Computed values

formula; symmetry; system; theory; remark; formation energy per atom [eV per atom]; lab value
monoclinic barium bismuth oxide; C2/m; -; PBEsol; -; -1.86; -
BaFe4O6; C2/m; -; PBE+U; -; -1.71; -
Ca2AlNbS6; R3; -; PBE; -; -1.36; -
In3Ga2AlP6; C2; -; r²SCAN+D3(BJ); -; -0.45; -
YInAlN3; C2/m; -; vdW-DF2; -; -0.94; -
MnPt2Ni9; Cmmm; -; PBE; -; -0.08; -
MgSn3O4; P4mm; -; PBE; doubtful: it includes the strain energy of another functional's geometry; -1.39; -
WSTe; P-3m1; -; LDA; doubtful: it includes the strain energy of another functional's geometry; -0.46; -
rhombohedral tungsten(IV) sulfide; -; -; LDA; -; -1.03; WS2 (P63/mmc): formation enthalpy = -62 kcal/mol, or -0.896 eV/atom (298 K)
Tm2MnC2; P4/mbm; -; PBE; -; 0.00; -
ordered PbHf0.5Ti0.5O3; P21/c; -; PBE; doubtful: it includes the strain energy of another functional's geometry; -2.44; -
Co3Pd; Imm2; spins ferromagnetic; PBEsol; -; 0.08; -
PtSi; F-43m; -; r2SCAN; -; -0.42; PtSi (Pnma): formation enthalpy = -120 kJ/mol, or -0.62 eV/atom (298.15 K)
Sn2ZnSe3; P-3m1; -; PBE; -; -0.39; -
Fe2CoNi; Pmmm; -; PW91; doubtful: it includes the strain energy of another functional's geometry; 0.00; -
Al2B4N3P3; Amm2; -; PBE+D3(BJ); -; -0.27; -